{"formula": "c-silicon", "xc": "DFT (PBE)", "direction-averaged optical dielectric constant": 12.99, "long-wavelength index of refraction (isotropic average)": 3.605, "birefringence (ne − no)": 0.000, "expt.": "electronic permittivity = 12, refractive index = 3.42 (mid-infrared)"}
{"formula": "orthorhombic tantalum pentoxide", "sg": "Cmmm", "case": "started as P2/m", "xc": "DFT (PBEsol)", "direction-averaged optical dielectric constant": 5.507, "expt.": "Ta2O5 (phase not stated): electronic permittivity = 4.84 (refractive index squared)"}